First-principles data

Experiment gives unstrained NbN (P-6m2) a volume of 10.44 Å³/atom (diffraction). When WC-type niobium(III) nitride (space group P-6m2, no. 187) (+2% uniaxial strain along [11-20]) is calculated with CHGNet 0.3.0 (machine-learned potential), the volume is 11.1 Å³ per atom.